Simulation summary

Calculations on a Mg atom occupying a Mn lattice site (Mg_Mn) in Ni₃Pd₃CoMn (space group P4mm, no. 99) (on 1 of 4 sublattice sites) with GGA-PBEsol yield a density of states within about 0.4 eV of the Fermi level of 1.147 states/eV per atom, a spin polarisation near the Fermi level of -49.13 %, a net spin moment of the cell of 29.08 μB and a largest spin moment on one atom of 3.444 μB.

With HSE, we obtain for the (10-10) surface of CrV₅ (space group P6₃/mmc, no. 194) (4.3 Å thick film) a density of states within about 0.2 eV of the Fermi level of 0.876 states/eV per atom.

Calculations on a 2D form of AlCrSe₃ (space group P2₁/m, no. 11) (1L) with PBEsol+DMFT yield a calculated band gap of 1.21 eV.

Calculations on Ti2Ta (space group P21/m) with r²SCAN yield a density of states within about 0.4 eV of the Fermi level of 1.315 states/eV per atom.

With GGA-PBEsol, we obtain for a neutral Al-on-Mn antisite in TiMnAl2 (space group P4/mmm) (32-atom cell, from the pure elements) a defect formation energy of 0.40 eV.

With GGA-PBEsol, we obtain for ScAlGe (space group C2/m) a lowest optical phonon at the zone centre (negative if imaginary) of 115.7 cm⁻¹.

Calculations on a neutral vacancy on the Te sublattice (V_Te) (next to 4 Zn) in Zn₂MgTe₃ (space group I-4m2, no. 119) (30-site supercell, all Δμ = 0 relative to the elemental phases) with SevenNet-0 (machine-learned potential) yield a defect formation energy of 2.58 eV.

Calculations on a vanadium atom occupying a Ti lattice site (3-fold site) in AlCoTi₂ (space group Cm, no. 8) (on 1 of 18 sublattice sites) with GGA-PBEsol yield a lattice constant a of 4.922 Å, a lattice constant b of 2.837 Å, a lattice constant c of 8.454 Å, a mean distance from the doped site to its 3 nearest neighbours of 2.448 Å and a change in volume per atom of -0.621 %.

Calculations on the (010) surface of RhMg₂ (space group Cmcm, no. 63) (13.6 Å thick film) with r²SCAN yield a mean distance to the nearest neighbour of 2.697 Å, a distance between the film's outermost nuclei of 12.03 Å and a shortest distance between two atoms of 2.608 Å.

With GGA-PBEsol, we obtain for a (001)-oriented film of Pd₄Cr (thickness ≈ 8 Å) (remark: not the ground state) a lattice constant a of 6.087 Å, a mean distance to the nearest neighbour of 2.651 Å and a height between the outermost atoms of 5.747 Å.

Calculations on a Pb atom occupying a Mg lattice site (Pb_Mg) in Al₇MgBa₂ (space group P-4m2, no. 115) (on 1 of 4 sublattice sites) with r²SCAN yield a density of states within about 0.4 eV of the Fermi level of 0.266 states/eV per atom.

Calculations on a Re atom occupying a Mn lattice site (Re_Mn) (next to 12 Ni) in Ni₇Co₂FeMn₂ (space group P4mm, no. 99) (on 1 of 8 sublattice sites) with r²SCAN yield a lattice constant a of 3.518 Å, a lattice constant c of 10.82 Å, a mean distance from the doped site to its 12 nearest neighbours of 2.501 Å and a change in volume per atom of 0.348 %.

Calculations on PdRuAs (space group F-43m, no. 216) with r²SCAN yield a density of states within about 0.4 eV of the Fermi level of 0.480 states/eV per atom.

With HSE12s, we obtain for a neutral Au vacancy in PdAu2Sn2 (space group C2/c) (30-atom cell) a density of states within about 0.4 eV of the Fermi level of 0.320 states/eV per atom.

Calculations on a neutral vacancy on the O sublattice (V_O) (site 3 of 8) in Ti₃SiO₈ (space group Pm, no. 6) (calculated in a cell of 24 atoms) with HSE (remark: doubtful) yield a calculated widest gap near the Fermi level of 2.442 eV.

Calculations on Sn₂Ge₃SeTe₄ (space group Imm2, no. 44) with HSE yield a calculated smallest direct gap of 0.321 eV.

Calculations on an Al atom occupying an In lattice site (Al_In) in tetragonal AISe (on 1 of 8 sublattice sites) with WC yield a calculated gap between filled and empty levels of 0.134 eV.

With GGA-PBEsol, we obtain for the (100) surface of ScSrP (space group P4/nmm, no. 129) (10.4 Å thick film) a density of states within about 0.2 eV of the Fermi level of 0.849 states/eV per atom.

With PET-OMat-S (machine-learned potential), we obtain for Sc₅Sb₄Se (space group Immm, no. 71) an energy of formation of -1.06 eV/atom.

With GGA-PBEsol, we obtain for the (100) surface of Ti₂Te₃ (space group C2/m, no. 12) (12.0 Å thick film) a work function of 4.47 eV.

With DFT-LDA, we obtain for the (11-20) surface of Bi₆AuPd (space group R-3, no. 148) (10.5 Å thick film) a density of states within about 0.2 eV of the Fermi level of 0.448 states/eV per atom.

Calculations on tin(IV) oxide (space group Pnma, no. 62) with GGA-PBEsol yield a volume of 13.7 Å³/atom. In experiments on SnO2 (P42/mnm), the volume is 11.92 Å³/atom (diffraction).

Calculations on Ta2MoMn (space group P4/mmm) with HSE yield a density of states within about 0.4 eV of the Fermi level of 0.539 states/eV per atom.

Calculations on a neutral vacancy on the N sublattice (V_N) (next to 2 Al and 2 In) in ordered In₀.₂Al₀.₈N (space group Imm2, no. 44) (50-site supercell, all Δμ = 0 relative to the elemental phases) with GGA-PBEsol yield a defect formation energy of 3.12 eV.